MgSc2C in #166 / HSE06 / density of electronic states g(E) within roughly 0.2 eV on either side of the Fermi level 0.514 states/eV per atom / average vF 2.970 10⁵ m/s / Hill-averaged shear modulus GH 43.98 GPa / isotropic Young's modulus in the Voigt–Reuss–Hill (VRH) scheme 108.8 GPa / C11 172.0 GPa / C12 46.84 GPa
ZnV2N4 in Fd-3m / rev-vdW-DF2+U / mean atomic volume 10 Å3/atom
ZrNi2Si2 in I4/mmm, -2.25% biaxial strain in the (110) plane / PET-OMat-S (machine-learned potential) / E(ε) − E(0) 12.16 meV per atom / mean in-plane stress σ∥ (positive = tensile) -6.348 GPa
Na2Ga2S3Se in #160, lattice parameters set to In2Ga2S3Se values / LDA / density of electronic states g(E) within roughly 0.2 eV on either side of the Fermi level 0.666 states/eV per atom
CdGaAsS in #160, ε_biax = -2% in the (0001) plane / GW (G0W0@HSE06) / calculated Eg 1.8 eV
Ta2HfSi3C6 in #156 / r²SCAN-L / calculated Eg 0.0 eV
InAl4P2Sb3 in #160, lattice parameters set to InAl4P2As3 values / r2SCAN / density of electronic states g(E) within roughly 0.2 eV on either side of the Fermi level 0.065 states/eV per atom
TaTiCo6 in #123 / r2SCAN / formation energy from the elements -0.1 eV/atom
scheelite-type LuVO4 in I41/a, -1% biaxial strain in the (110) plane / PBEsol / lowest zone-center optical phonon frequency (negative if imaginary) 111.7 cm⁻¹ / relative permittivity εr (electronic contribution, averaged over directions) 5.390 / n∞ (orientational average) 2.322
CaZnOS in #186, ε_[11-20] = +0.75%, uniaxial / PBEsol / ε(0) 11
Cd2Mg2STe3 in #25 / PET-OMAD-S (machine-learned potential) / lowest zone-center optical phonon frequency (negative if imaginary) 31.41 cm⁻¹ / directionally averaged lattice thermal conductivity κL at 300 K 3.662 W m⁻¹ K⁻¹ / κl,avg (300 K, no isotope scattering) 3.729 W m⁻¹ K⁻¹
Ti2CoIr2CuGa2 in P-4m2 / r2SCAN / calculated Eg 0.0 eV
Cs2ThI4Br2 in C2/m / PET-OMat-S (machine-learned potential) / mean atomic volume 50 Å3/atom
MgHgO2 in #166 / PBEsol / electron effective mass m* 0.41 m_0
CdZn3O4 in #38 / mBJ / calculated Eg 2.1 eV [measured: CdZn3O4 (alloy, P63mc): band gap = 2.46 eV (film, near-band-edge luminescence)]
Ca2Pd3Ga in #166 / r2SCAN / calculated Eg 0.0 eV
BaMgAu in #187 / LDA / mean atomic volume 29 Å3/atom
L12 TiPd3, ε_biax = -2% in the (001) plane / SevenNet-l3i5 (machine-learned potential) (remark: without LO-TO splitting) / highest-frequency Γ mode without LO–TO splitting 224 cm⁻¹
ZrTiPdPtSi2 in #24 / HSE06 / average distance between Pd and its 8 nearest neighbours 2.579 Å
BaRu2O6 in #162 / HSE06 / density of electronic states g(E) within roughly 0.4 eV on either side of the Fermi level 0.391 states/eV per atom
AcLaTl2Se2S2 in #10 / HSE06 / ω_max(Γ) of the simulation cell 226.3 cm⁻¹ / ΔE_mix vs. P2/m AcLaTl2Se4 and P2/m AcLaTl2S4 3.128 meV per atom
NaBeN in #64 / PBEsol (remark: doubtful) / hole effective mass (harmonic mean over directions) 1.980 m_0
PtNiSi in #156, ε_[1-100] = +2.4%, uniaxial / r²SCAN+SOC / mean atomic volume 13 Å3/atom
Ir3Si in #123 / HSE06 / mean atomic volume 13 Å3/atom
PtAl5 in #164 / LDA / density of electronic states g(E) within roughly 0.2 eV on either side of the Fermi level 0.387 states/eV per atom
MgCdHg2Se4 in #121, ε_[100] = -0.8%, uniaxial / GW (G0W0@r²SCAN) / calculated direct gap Eg,dir 1.078 eV
Sc3ZnAl2 in P4/mmm, +3% biaxial strain in the (110) plane / PBEsol / mean atomic volume 19 Å3/atom
Li2InGaS3Se in P1 / PBEsol / bulk modulus B0 41 GPa
MgZrN2 in #166, at p = 10 GPa / PBEsol / calculated Eg 0.9 eV
L12 Ni3Co in Pm-3m, +0.8% biaxial strain in the (001) plane / r2SCAN (remark: doubtful: the cells may be in different spin or electronic states, so their differences needn't come from the stated change) / lowest zone-center optical phonon frequency (negative if imaginary) 199.1 cm⁻¹
Zr3NbN4 in #221 / LDA / mean atomic volume 11 Å3/atom
Cu3Au2Sn in #12, ε_biax = -1% in the (010) plane / r2SCAN / lowest zone-center optical phonon frequency (negative if imaginary) 68.02 cm⁻¹